Simulation summary

hexagonal LiF (space group P6₃/mmc) by r²SCAN (remark: without LO-TO splitting) => highest zone-center phonon 659 cm⁻¹; vs experiment: LiF (Fm-3m): highest zone-centre phonon 305.2 cm⁻¹
cubic LiAgTe (space group F4̄3m) by HSE => calculated band gap 1.61 eV
hexagonal Zr₆OsBi₂ (space group P6̄2m) by r²SCAN => density 9.39 g/cm³, energy above competing phases -21 meV/atom, cohesive energy 5.65 eV/atom, states at Fermi level 0.82 per eV per atom
Ba2CuZn (space group R3m) by anisotropic Eliashberg theory in PBEsol => superconducting temperature by anisotropic Eliashberg theory 0.3 K